Computed values

| Compound | Symmetry | System | experiment | Theory | Result |
|---|---|---|---|---|---|
| 1T-PdS₂ | - | - | PdS2 (Pbca): volume 18.99 Å³/atom (diffraction) | rVV10 | mean atomic volume 18 Å³/atom |
| ZrTiSi | I4/mmm | - | - | MACE-MPA-0 (machine-learned potential) | formation enthalpy -0.8 eV atom⁻¹ |
| rhombohedral Sc₂InAlN₄ | R3m, No. 160 | - | - | AM05 | electron effective mass m* 0.43 m₀ |
| Ta3VPt4Al4 | P-43m | - | - | PET-OMat-S (machine-learned potential) | bulk modulus B0 172 GPa |
| hexagonal MnAu₅ | P-62m, No. 189 | [0001], [1-100] shear strain component = +4.5% | - | r²SCAN+rVV10 | calculated Eg 0.0 eV |
| tetragonal MgCdZn₂S₄ | P-42m, No. 111 | biaxial ε∥ = -1%, (001) plane | - | PET-OMAD-S (machine-learned potential) | lowest Γ-point phonon frequency excluding acoustic modes (imaginary reported as negative) 66.17 1/cm |
| rhombohedral NaScBi₂O₆ | R3, No. 146 | biaxial ε∥ = +3%, (0001) plane | - | r²SCAN+D3(BJ) | calculated Eg 0.9 eV |
| trigonal Cd₂HgZn₃S₆ | P3m1, No. 156 | - | - | vdW-DF-C09 | mean atomic volume 22 Å³/atom |